ZnO (P4₂/mnm, No. 136) (-0.5% biaxial strain in the (001) plane) was studied in DFT (PBE), where its calculated minimum direct energy gap equals 0.760 eV. In experiments on unstrained ZnO (wurtzite, P63mc), the band gap is 3.37 eV (bulk).
Within PBE0, HfSnS₄ (P3̄m1, No. 164) (-1.2% biaxial strain in the (0001) plane) is found to have a calculated minimum direct energy gap of 3.201 eV.
Ge₂Bi₂Te₅ (Cm, No. 8) (-2.4% biaxial strain in the (001) plane) was studied in DFT (PBE) (remark: doubtful: the k-points may have missed a band edge, or a crossing of bands), where its calculated minimum direct energy gap equals 0.333 eV.
Within DFT (PBEsol), perovskite NaMgF₃ (Pnma, No. 62) (+1.5% biaxial strain in the (001) plane) is found to have a calculated minimum direct energy gap of 6.727 eV.
Rb₂NiTe₂ (Immm, No. 71) (+4.5% shear strain between [100] and [010]) was studied in AM05, where its calculated minimum direct energy gap equals 0.668 eV.
LuNbO4 (P-4m2) was studied in DFT (PBE), where its calculated minimum direct energy gap equals 1.948 eV.
Within HSE06 hybrid DFT, ordered Si₀.₆₂₅Ge₀.₃₇₅ (P4̄3m, No. 215) (at 2 GPa) is found to have a calculated minimum direct energy gap of 1.017 eV.
ordered Si₀.₅Ge₀.₅ (Pmma, No. 51) was studied in DFT (PBE), where its calculated minimum direct energy gap equals 0.604 eV.
ordered Hf₀.₂₅Zr₀.₇₅O₂ (Pm3̄m, No. 221) was studied in PBE+U, where its calculated minimum direct energy gap equals 3.432 eV.
ordered ZnS₀.₅Se₀.₅ (P4̄m2, No. 115) (-1.5% uniaxial strain along [100]) was studied in GW (G₀W₀@PBE), where its calculated minimum direct energy gap equals 2.609 eV.
MgY2Te4 (P-6m2) was studied in DFT-LDA, where its calculated minimum direct energy gap equals 0.863 eV.
Pb3Cd2S4Se (R3m) was studied in DFT (PBE), where its calculated minimum direct energy gap equals 0.858 eV.
Within HSE06@PBE, In2AlBN4 (Cm) is found to have a calculated minimum direct energy gap of 1.803 eV.
ordered LiTa₀.₅Nb₀.₅O₃ (P4/m, No. 83) was studied in HSE06@PBE, where its calculated minimum direct energy gap equals 4.228 eV.
Within HSE06@PBE, GaY₃N₄ (Pm, No. 6) is found to have a calculated minimum direct energy gap of 2.162 eV.
ordered W₀.₅Mo₀.₅O₃ (P4mm, No. 99) was studied in HSE06@PBE, where its calculated minimum direct energy gap equals 1.788 eV.
Within DFT (PBE), WMo₂S₄Se₂ (P3m1, No. 156) is found to have a calculated minimum direct energy gap of 0.910 eV.
Ca₂H₂ClBr (P4mm, No. 99) (-3% biaxial strain in the (001) plane) was studied in PBE+D3(BJ), where its calculated minimum direct energy gap equals 3.902 eV.
Within HSE06 hybrid DFT, ZnGaS₂Cl (P2/m, No. 10) (at 1.5 GPa) is found to have a calculated minimum direct energy gap of 1.978 eV.
Within DFT (PBEsol), Sr₂SeSO₂ (Cc, No. 9) (+3% biaxial strain in the (001) plane) is found to have a calculated minimum direct energy gap of 1.341 eV.
Ba₂SrTi₃O₉ (P4mm, No. 99) was studied in DFT-LDA, where its calculated minimum direct energy gap equals 2.018 eV.
h-BN (P63/mmc) (-4.5% biaxial strain in the (0001) plane, other dimensions held) was studied in rev-vdW-DF2, where its calculated minimum direct energy gap equals 3.924 eV. Measurements on BN (hexagonal (layered), P63/mmc) find a smallest direct gap of 6.42 eV (film, 300 K, photocurrent excitation spectroscopy).
Within DFT (PBEsol), cubic HfO2 (Fm-3m) is found to have a calculated minimum direct energy gap of 3.692 eV. Experimentally, HfO2 (monoclinic, P21/c) has a smallest direct gap of 5.61 eV (powder, 300 K, diffuse reflectance).
Within HSE06 hybrid DFT, ordered GaTe₀.₂₅Se₀.₂₅S₀.₅ (P3m1, No. 156) (+2% uniaxial strain along [1-100]) is found to have a calculated minimum direct energy gap of 0.719 eV.
Within GW (G₀W₀@PBE), orthorhombic SiS₂ is found to have a calculated minimum direct energy gap of 4.862 eV.
Cd₅PbS₆ (Cm, No. 8) was studied in PBE0@PBE, where its calculated minimum direct energy gap equals 3.182 eV.
Within DFT (PBE), ZrO2 (P42/nmc) (+2.4% biaxial strain in the (001) plane) is found to have a calculated minimum direct energy gap of 3.679 eV. Measurements on ZrO2 (tetragonal, P42/nmc) find a smallest direct gap of 5.87 eV (film, nanostructure, 5 nm layers in Al2O3 nanolaminate, Al2O3 absorption subtracted, optical transmission and reflection).
Within DFT (PBEsol), ordered Mg₀.₂₅Zn₀.₇₅O (I4̄2m, No. 121) (+1.5% biaxial strain in the (001) plane) is found to have a calculated minimum direct energy gap of 1.217 eV. When Mg0.25Zn0.75O (alloy, wurtzite, P63mc) is measured, the band gap is 3.8 eV (film, 300 K, optical absorption).
ordered GaHf₀.₅Zr₀.₅P₂F (Imm2, No. 44) (at 2 GPa) was studied in PBE0, where its calculated minimum direct energy gap equals 1.078 eV.
Sn₃HfO₈ (C2/m, No. 12) was studied in GLLB-SC, where its calculated minimum direct energy gap equals 3.828 eV.
CdZnAl4O8 (Cm) was studied in WC, where its calculated minimum direct energy gap equals 1.950 eV.
GaSbN₂ (P3m1, No. 156) (at 0.5 GPa) was studied in B3LYP, where its calculated minimum direct energy gap equals 1.546 eV.